Computed values

Task: estimate the DFT (r2SCAN) result for WCrCo2 (P4/mmm).
Answer: density of states at the Fermi level 0.52 per eV per atom

Task: estimate the DFT (r2SCAN) result for intermetallic Mg₂Rh₂IrZn₅ (P4/mbm, tetragonal).
Answer: density of states at the Fermi level 0.48 per eV per atom

Q: What does r2SCAN+rVV10 give for intermetallic Ba₂AuGa (R3m, rhombohedral)?
A: The ρλ product along the least favorable axis is 58.4 ×10⁻¹⁶ Ω m² and the transport spin polarization is 0.0 %.

Q: What does DFT (r2SCAN) give for intermetallic HfTaNb₂ (P4/mmm, tetragonal)?
A: The Im ε_inter at ħω = 3 eV is 16 and the Im ε_inter at ħω = 5 eV is 17.

Q: What does DFT (r2SCAN) give for CaPdIn (Pnma)?
A: The ⟨q_Bader⟩(Ca) is 1.38 e, the ⟨q_Bader⟩(Pd) is -1.29 e and the ⟨q_Bader⟩(In) is -0.08 e.

Task: estimate the DFT (r2SCAN) result for YCrS3 (Pnma).
Answer: stiffness matrix element C44 32.3 GPa, stiffness matrix element C55 63.8 GPa and stiffness matrix element C66 57.6 GPa

Q: What does r2SCAN+rVV10 shifted to the HSE06 gap give for BiCa₄SbO (I4mm, tetragonal)?
A: The calculated absorption edge offset above Eg is 0.30 eV, the threshold energy for direct absorption of 10 per micrometer is 2.28 eV, the absorption coefficient at 589 nm from direct transitions is 5.3 per μm and the limiting efficiency of a 0.5-micrometre-thick solar cell based on the direct absorption spectrum is 21.4 %.

Q: What does r2SCAN+rVV10 give for C₇H₉N₃O (P2₁/c, monoclinic)?
A: The splitting of the top two valence bands is 0.00 eV.

Task: estimate the DFT (r2SCAN) result for intermetallic TiV₂Mo₅ (I4/mmm, tetragonal).
Answer: Im ε_inter at ħω = 0.5 eV 70, Im ε_inter at ħω = 0.75 eV 44, Im ε_inter at ħω = 1 eV 31, Im ε_inter at ħω = 1.25 eV 31, Im ε_inter at ħω = 1.5 eV 30 and Im ε_inter at ħω = 2 eV 28

Task: estimate the DFT (r2SCAN) result for NaLuO₂ (sodium lutetium oxide) (R3̄m, rhombohedral).
Answer: formation energy from the elements -3.06 eV/atom

Task: estimate the DFT (r2SCAN) result for Sc2WRh9 (P4/mmm).
Answer: Im ε_inter at ħω = 3 eV 28 and Im ε_inter at ħω = 5 eV 8.6

Task: estimate the r2SCAN shifted to the HSE06 gap with spin–orbit coupling result for LiBiMgF₆ (lithium bismuth magnesium fluoride) (P3̄1c, trigonal).
Answer: n(0) 1.61, ion-clamped dielectric constant 2.60, refractive index at 589 nm 1.63, long-wavelength birefringence 0.010, 589 nm birefringence 0.011 and Abbe number 37

Q: What does r2SCAN+rVV10 give for EuRbGeS₄ (P2₁, monoclinic)?
A: The ⟨q_Bader⟩(Rb) is 0.84 e, the ⟨q_Bader⟩(Eu) is 1.79 e, the ⟨q_Bader⟩(Ge) is 1.40 e and the ⟨q_Bader⟩(S) is -1.01 e.

Q: What does DFT (r2SCAN) give for intermetallic HfFe₄Ir (F4̄3m, cubic)?
A: The plasma frequency ωp is 3.42 eV, the rms Fermi velocity ⟨v_F²⟩^(1/2) is 3.00 ×10⁵ m/s, the interconnect figure of merit ρλ is 14.0 ×10⁻¹⁶ Ω m² and the transport spin polarization is 21 %.

Task: estimate the DFT (r2SCAN) result for Ba3CuZn3 (C2/m).
Answer: Vzz at the Cu nucleus 2.58 ×10²¹ V/m², EFG asymmetry parameter η at the Cu site 0.69, Cu quadrupolar coupling magnitude 13.7 MHz and max. NQR freq. (Cu) 7.39 MHz

Task: estimate the r2SCAN+rVV10 result for PdSn₄S₃ (palladium tin sulfide) (Pm, monoclinic).
Answer: Im ε_inter at ħω = 0.5 eV 12, Im ε_inter at ħω = 0.75 eV 8.9, Im ε_inter at ħω = 1 eV 11, Im ε_inter at ħω = 1.25 eV 10, Im ε_inter at ħω = 1.5 eV 17 and Im ε_inter at ħω = 2 eV 18

Q: What does DFT (r2SCAN) give for intermetallic Mg₆RhAg (I4/mmm, tetragonal)?
A: The Rh 4d orbital occupancy per atom is 9.0, the occupied Rh 4d band centre relative to EF is -2.02 eV, the Ag 4d orbital occupancy per atom is 9.9 and the occupied Ag 4d band centre relative to EF is -5.62 eV.

Q: What does DFT (r2SCAN) give for V2Ru (C2/m)?
A: The volume-normalized absorption cross section of a small nanosphere in water (400–700 nm) is 8.0 μm²/μm³ and the volume-normalized absorption cross section of a small nanosphere in water (700–1350 nm) is 3.5 μm²/μm³.

Task: estimate the DFT (r2SCAN) result for Au2S (Pn-3m).
Answer: shear modulus μ 4.7 GPa, E 13.9 GPa, ν 0.47, volumetric mass density 9.62 g/cm3, bulk modulus (K) 78.1 GPa and elastic anisotropy (universal index) 0.37
Experiment gives Au2S (Pn-3m) a density of 11 g/cm³ (cubic, 298 K) and a bulk modulus of 16.4 GPa (cubic cuprite-type, powder, 300 K, diamond-anvil cell synchrotron XRD).

Q: What does DFT (r2SCAN) give for intermetallic Sc₃RhPd₂Sn₃ (P6̄2m, hexagonal)?
A: The volume-normalized absorption cross section of a small nanosphere in water (400–700 nm) is 11 μm²/μm³ and the volume-normalized absorption cross section of a small nanosphere in water (700–1350 nm) is 3.3 μm²/μm³.

Task: estimate the hybrid DFT (HSE06) result for NH₄H₂PO₃ (P2₁/c, monoclinic).
Answer: calculated Eg (direct) 8.43 eV and calculated band gap including spin-orbit coupling 8.37 eV

Q: What does DFT (r2SCAN) give for Pt2ZnIn (P4/mmm)?
A: The CIE L* is 72, the CIELAB a* (+ red, − green) is 6, the b* (CIELAB color) is -3 and the chroma C* is 6.

Task: estimate the DFT (r2SCAN) result for intermetallic Sc₅Ir₄Sn (P4/mmm, tetragonal).
Answer: ⟨q_Bader⟩(Sc) 1.59 e, ⟨q_Bader⟩(Ir) -1.73 e and ⟨q_Bader⟩(Sn) -1.02 e

Q: What does DFT (r2SCAN) give for intermetallic Nb₂Co₂AlBi (I4̄2d, tetragonal)?
A: The mh* (ab plane) is 0.78 m₀ and the hole effective mass along c is 2.0 m₀.

Q: What does DFT (r2SCAN) give for Mg2PtAu (P4/mmm) (remark: metallic, and in good metals electrons carry most of the heat)?
A: The bulk modulus divided by modulus of rigidity is 3.17, the longitudinal wave speed cL is 3.78 km s⁻¹, the transverse acoustic velocity is 1.78 km s⁻¹, the mean sound velocity vm is 2.00 km s⁻¹, the Debye temp. is 234 K and the minimum lattice contribution to the thermal conductivity is 0.63 W/m-K.

Task: estimate the r2SCAN+rVV10 shifted to the HSE06 gap result for KCdZnBr5 (C2/c).
Answer: index of refraction at 589 nm along a principal axis tilted 11° from a 1.89, n (E ∥ b, λ = 589 nm) 1.90 and refractive index n for 589 nm light polarised at 11° to the c axis 1.93

Q: What does r2SCAN+rVV10 give for C₈H₁₈Cd₂Cl₄N₂O₆ (P2₁/c, monoclinic)?
A: The bulk modulus divided by modulus of rigidity is 2.54, the longitudinal wave speed cL is 3.94 km s⁻¹, the transverse acoustic velocity is 2.00 km s⁻¹, the mean sound velocity vm is 2.24 km s⁻¹, the Debye temp. is 306 K and the minimum lattice contribution to the thermal conductivity is 0.93 W/m-K.

Q: What does DFT (r2SCAN) give for Co₄AuSe₈ (cobalt gold selenide) (F4̄3m, cubic)?
A: The real part of the dielectric function at 633 nm is 5.0 and the dielectric loss factor ε″ at 633 nm wavelength is 13.

Q: What does DFT (r2SCAN) give for recoil-free γ-ray resonance absorption by tin-119 in intermetallic Mg₅Sn₂ (Ibam, orthorhombic)?
A: The Sn isomer shift relative to CaSnO₃ or SnO₂ is 1.99 mm/s, the QS(Sn) is 0.38 mm/s, the Vzz at the Sn nucleus is -4.21 ×10²¹ V/m² and the EFG asymmetry parameter η at the Sn site is 0.70.

Q: What does DFT (r2SCAN) give for Na2S2O8 (P-1)?
A: The hole mass 3° off the a-axis is 5.1 m₀ and the hole effective mass at 5° from the normal to the ac plane is 29 m₀.

Task: estimate the hybrid DFT (HSE06) result for Ba₂FeNbO₆ (barium iron niobium oxide) (Fm3̄m, cubic).
Answer: calculated bandgap energy 3.34 eV

Task: estimate the DFT (r2SCAN) result for intermetallic SrPdCuGa₂ (P4/nmm, tetragonal).
Answer: distance between the nearest copper and gallium atoms 2.52 Å, distance between the nearest palladium and gallium atoms 2.54 Å and distance between the nearest strontium and copper atoms 3.24 Å